{"compound": "TaTiSi", "space_group": "P6̄2m", "method": "mBEEF", "formation energy [eV atom⁻¹]": -0.56}
{"compound": "SrCa₂LaRh", "space_group": "P4/mmm", "method": "PBEsol", "formation energy [eV atom⁻¹]": -0.24}
{"compound": "Ru₃Al₂Sn", "space_group": "P3̄m1", "method": "r²SCAN", "formation energy [eV atom⁻¹]": -0.51}
{"compound": "ordered Ta₀.₂₅Nb₀.₇₅B", "space_group": "Cm", "method": "PET-OMat-S (machine-learned potential)", "formation energy [eV atom⁻¹]": -0.77}
{"compound": "Mn2InB2", "space_group": "Cmmm", "method": "PBEsol", "formation energy [eV atom⁻¹]": -0.24}
{"compound": "CoPt", "space_group": "R3̄m", "expt.": "CoPt (P4/mmm): formation enthalpy -25 kJ/mol (thermochemical compilation)", "method": "optB86b-vdW", "remark": "doubtful: it includes the strain energy of another functional's geometry", "formation energy [eV atom⁻¹]": 0.01}
{"compound": "Co8Sn", "space_group": "I4/mmm", "method": "LDA", "remark": "doubtful: it includes the strain energy of another functional's geometry", "formation energy [eV atom⁻¹]": 0.10}
{"compound": "PbSiGe₆", "space_group": "I4̄", "method": "PBEsol", "formation energy [eV atom⁻¹]": 0.11}
{"compound": "Sr₂AgAl", "space_group": "Amm2", "method": "r²SCAN", "formation energy [eV atom⁻¹]": -0.22}
{"compound": "ordered Sr₀.₂₅Ca₀.₇₅AuP", "space_group": "C2/m", "method": "HSE06", "formation energy [eV atom⁻¹]": -0.94}
{"compound": "La₂Fe₂MnRhSi₄", "space_group": "C222", "method": "r²SCAN", "remark": "doubtful: the cell isn't fully relaxed", "formation energy [eV atom⁻¹]": -0.62}
{"compound": "La₂Ir₃Ga", "space_group": "R3̄m", "method": "r²SCAN", "formation energy [eV atom⁻¹]": -0.80}
{"compound": "CaYGaSi", "space_group": "Amm2", "method": "r²SCAN", "formation energy [eV atom⁻¹]": -0.71}
{"compound": "W2TaSi2C5", "space_group": "P3m1", "method": "LDA", "remark": "doubtful: it includes the strain energy of another functional's geometry", "formation energy [eV atom⁻¹]": 0.27}
{"compound": "Sr₂Cd₂In₆O₁₂Te", "space_group": "Fmm2", "method": "TM", "formation energy [eV atom⁻¹]": -1.52}
{"compound": "ordered AuIn₀.₅Al₀.₅Te₂", "space_group": "I4̄", "method": "r²SCAN", "formation energy [eV atom⁻¹]": -0.32}
{"compound": "ScAu₂Si₂", "space_group": "I4/mmm", "method": "SevenNet-l3i5 (machine-learned potential)", "formation energy [eV atom⁻¹]": -0.38}
{"compound": "Heusler Co₂MnGa", "space_group": "Fm3̄m", "expt.": "formation enthalpy -120 kJ/mol, or -0.312 eV/atom (powder, 298 K, high-temperature direct synthesis calorimetry)", "method": "PET-OMat-S (machine-learned potential)", "formation energy [eV atom⁻¹]": -0.25}
{"compound": "Ca4TeO3", "space_group": "Pm-3m", "method": "LAK", "remark": "doubtful: it includes the strain energy of another functional's geometry", "formation energy [eV atom⁻¹]": -2.14}
{"compound": "WOF3", "space_group": "Cmcm", "method": "HSE06", "remark": "doubtful: it includes the strain energy of another functional's geometry", "formation energy [eV atom⁻¹]": -2.44}
{"compound": "PtPdAgMg", "space_group": "Pmmm", "method": "r²SCAN", "formation energy [eV atom⁻¹]": -0.46}
{"compound": "Mg₄NbVAs₆", "space_group": "Cm", "method": "OFR2", "remark": "doubtful: it includes the strain energy of another functional's geometry", "formation energy [eV atom⁻¹]": -0.34}
{"compound": "MgHf₂Au₃", "space_group": "P4/mmm", "method": "r²SCAN", "formation energy [eV atom⁻¹]": -0.50}
{"compound": "SrPdP", "space_group": "P6̄m2", "method": "PBEsol", "formation energy [eV atom⁻¹]": -1.03}
{"compound": "LuTiGe₄", "space_group": "Amm2", "method": "PET-OMAD-S (machine-learned potential)", "formation energy [eV atom⁻¹]": -0.57}
{"compound": "YHf₂Al₆", "space_group": "P6/mmm", "method": "r²SCAN", "formation energy [eV atom⁻¹]": -0.42}
{"compound": "CaRh₃GaGe", "space_group": "P6̄m2", "method": "PBEsol", "formation energy [eV atom⁻¹]": -0.69}
{"compound": "LaAu2AgAl2", "space_group": "P-3m1", "method": "HSE06", "remark": "doubtful: it includes the strain energy of another functional's geometry", "formation energy [eV atom⁻¹]": -0.62}
{"compound": "Mg₅TiAl₂", "space_group": "C222", "method": "LDA", "remark": "doubtful", "formation energy [eV atom⁻¹]": 0.07}
{"compound": "TaNbGe", "space_group": "I4mm", "method": "r²SCAN", "formation energy [eV atom⁻¹]": -0.24}
{"compound": "RhF₃", "space_group": "R3̄c", "expt.": "formation enthalpy -143.6 kcal/mol, or -1.557 eV/atom (298 K)", "method": "vdW-DF", "formation energy [eV atom⁻¹]": -1.89}
{"compound": "KBa₂ReO₆", "space_group": "Fm3̄m", "method": "MACE-MPA-0+D3(BJ) (machine-learned potential)", "formation energy [eV atom⁻¹]": -2.39}